- titanium monoaluminide (P-3m1), superlattice period 2 + 2: DFT (PBE) DOS within ~0.4 eV of E_F 0.809 states/eV per atom
- AlB2 (P6/mmm): DFT (PBEsol) DOS within ~0.4 eV of E_F 0.123 states/eV per atom, Hill-averaged shear modulus G_H 123.9 GPa, VRH-averaged elastic modulus E 305.0 GPa, stiffness matrix element C11 563.7 GPa, stiffness matrix element C12 97.87 GPa, stiffness matrix element C13 6.62 GPa; vs experiment: Young's modulus 500 GPa (single crystal, platelets, tensile, in platelet plane)
- NiOs3Al4 (Im-3m): DFT (PBEsol) DOS within ~0.4 eV of E_F 0.620 states/eV per atom, Hill-averaged shear modulus G_H 104.7 GPa, VRH-averaged elastic modulus E 273.1 GPa, highest Γ-point phonon frequency of the simulation cell 380.1 cm-1, formation energy referenced to the Pm-3m phases of OsAl and NiAl -3.624 meV per atom, Poisson's ratio ν_H in the Hill approximation 0.305
- rock-salt NbC (Fm-3m): WC DOS within ~0.4 eV of E_F 0.347 states/eV per atom
- body-centered cubic elemental lithium, bcc starting configuration: WC DOS within ~0.4 eV of E_F 0.479 states/eV per atom, orientationally averaged unscreened plasma frequency 6.730 eV, directionally averaged resistivity–mean free path product 9.429 10⁻¹⁶ Ω m²; vs experiment: plasma energy 6.4 eV (Drude fit to optical data)
- Mg3LuSc2 (P-3m1): DFT (PBEsol) DOS within ~0.4 eV of E_F 1.068 states/eV per atom, Hill-averaged shear modulus G_H 27.31 GPa, VRH-averaged elastic modulus E 69.39 GPa, highest Γ-point phonon frequency of the simulation cell 253.9 cm-1, formation energy referenced to the Pm-3m phases of MgLu and MgSc 5.871 meV per atom, Poisson's ratio ν_H in the Hill approximation 0.271
- Ba3Li (Fm-3m): r2SCAN meta-GGA DOS within ~0.4 eV of E_F 1.400 states/eV per atom
- RuPd (P4/mmm): DFT (PBEsol) DOS within ~0.4 eV of E_F 1.397 states/eV per atom, Hill-averaged shear modulus G_H 127.6 GPa, VRH-averaged elastic modulus E 331.1 GPa, highest Γ-point phonon frequency of the simulation cell 225.5 cm-1, Poisson's ratio ν_H in the Hill approximation 0.298, longitudinal acoustic velocity (polycrystalline average) 5.976 km s⁻¹
- Mg4AgAu3Sb4 (P-43m): DFT (PBEsol) DOS within ~0.4 eV of E_F 0.161 states/eV per atom, Hill-averaged shear modulus G_H 24.60 GPa, VRH-averaged elastic modulus E 66.61 GPa, highest Γ-point phonon frequency of the simulation cell 219.9 cm-1, formation energy referenced to the F-43m phases of MgAgSb and MgAuSb 1.161 meV per atom, Poisson's ratio ν_H in the Hill approximation 0.354
- La2PTe (P4/mmm): DFT-LDA (remark: doubtful) DOS within ~0.4 eV of E_F 0.406 states/eV per atom
- In4SbN3 (P-43m): DFT (PBE) (remark: doubtful) DOS within ~0.4 eV of E_F 0.253 states/eV per atom
- TaNbAl6 (Cmmm): r2SCAN meta-GGA DOS within ~0.4 eV of E_F 0.140 states/eV per atom, formation energy referenced to the I4/mmm phases of TaAl3 and NbAl3 -1.085 meV per atom
- bcc vanadium metal: DFT-LDA DOS within ~0.4 eV of E_F 1.520 states/eV per atom
- ZrInN2 (P4/mmm), superlattice period 1 + 1: WC DOS within ~0.4 eV of E_F 0.286 states/eV per atom
- Ti3Ru2Os (P-3m1): DFT (PBEsol) DOS within ~0.4 eV of E_F 0.263 states/eV per atom, Hill-averaged shear modulus G_H 123.3 GPa, VRH-averaged elastic modulus E 317.1 GPa, highest Γ-point phonon frequency of the simulation cell 293.0 cm-1, formation energy referenced to the Pm-3m phases of TiOs and TiRu -0.543 meV per atom, Poisson's ratio ν_H in the Hill approximation 0.286
- NiSe2 (Pa-3): DFT (PBEsol) DOS within ~0.4 eV of E_F 0.611 states/eV per atom, Hill-averaged shear modulus G_H 48.26 GPa, VRH-averaged elastic modulus E 126.5 GPa, stiffness matrix element C11 180.2 GPa, stiffness matrix element C12 76.46 GPa, stiffness matrix element C44 46.00 GPa